{"formula": "AlAg", "sg": "P63/mmc", "xc": "PET-OMAD-S (machine-learned potential)", "volume [A^3/atom]": 16.1, "measured": "AlAg (R-3m): volume 17.18 Å³/atom (diffraction)"}
{"formula": "ZnSiN2 (zinc silicon nitride)", "sg": "R3m", "case": "+1.5% biaxial strain parallel to (0001)", "xc": "vdW-DF", "volume [A^3/atom]": 11.4}
{"formula": "HgCdSSe", "sg": "P3m1", "xc": "Stillinger-Weber (force field)", "volume [A^3/atom]": 26.4}
{"formula": "Cd3HgS4", "sg": "Cm", "xc": "PBEsol", "volume [A^3/atom]": 25.0}
{"formula": "rock salt cesium chloride", "xc": "PBEsol", "volume [A^3/atom]": 40.9, "measured": "volume 43.24 Å³/atom (diffraction)"}
{"formula": "InTe", "sg": "Fm-3m", "xc": "PBEsol", "volume [A^3/atom]": 29.2, "measured": "volume 29.22 Å³/atom (diffraction)"}
{"formula": "B2 ScRu", "sg": "Pm-3m", "case": "+0.5% biaxial strain in the (001) plane", "xc": "PBEsol", "volume [A^3/atom]": 16.0, "measured": "unstrained ScRu (Pm-3m): volume 16.43 Å³/atom (diffraction)"}
{"formula": "Mg7Li", "sg": "P-6m2", "xc": "PBE", "volume [A^3/atom]": 22.3}
{"formula": "CsSbF6 (cesium hexafluoroantimonate)", "sg": "R-3", "xc": "SevenNet-0+D3(BJ) (machine-learned potential)", "volume [A^3/atom]": 18.3, "measured": "volume 18.62 Å³/atom (diffraction)"}
{"formula": "PtRe", "sg": "Pmma", "xc": "PBEsol", "volume [A^3/atom]": 14.6}
{"formula": "Al2RuNi", "sg": "P4/mmm", "xc": "r2SCAN", "volume [A^3/atom]": 12.6}
{"formula": "MoP", "sg": "P-6m2", "case": "+1.5% uniaxial strain along [1-100]", "xc": "PBEsol", "volume [A^3/atom]": 14.2, "measured": "unstrained MoP (P-6m2): volume 14.35 Å³/atom (diffraction)"}
{"formula": "2H-silicon carbide", "sg": "P63mc", "case": "+1.6% biaxial strain parallel to (0001)", "xc": "PET-OMat-S (machine-learned potential)", "volume [A^3/atom]": 10.8, "measured": "unstrained SiC (P63mc): volume 10.34 Å³/atom (diffraction)"}
{"formula": "rock salt scandium arsenide", "case": "external pressure of 15 GPa", "xc": "PET-OMAD-S (machine-learned potential)", "volume [A^3/atom]": 17.4, "measured": "ScAs (Fm-3m) at ambient pressure: volume 20.39 Å³/atom (diffraction)"}
{"formula": "GeSi3", "sg": "P3m1", "case": "-1.6% biaxial strain in the (0001) plane", "xc": "AM05", "volume [A^3/atom]": 20.2}
{"formula": "Mg2Si", "sg": "Fm-3m", "xc": "PET-OMat-S (machine-learned potential)", "volume [A^3/atom]": 21.5, "measured": "volume 21.34 Å³/atom (diffraction)"}